Crystal, Symmetry, Case, Method, Remark, Result, lab value
rock-salt ScS, Fm-3m, at 5 GPa, PBEsol, without LO-TO splitting, highest Γ-point phonon frequency 353 1/cm, -
zinc-blende ZnTe, -, at 2 GPa, PBE0@PBE, -, computed Eg 3.12 eV, ZnTe (F-43m) at ambient pressure: band gap = 2.26 eV
In₃P₂Sb, "Imm2, #44", -, PET-OMat-S (machine-learned potential), -, compression modulus 49 GPa, -
gamma-TiAl, P4/mmm, at 2 GPa, PBEsol, -, cell volume per atom 15.5 Å3/atom, -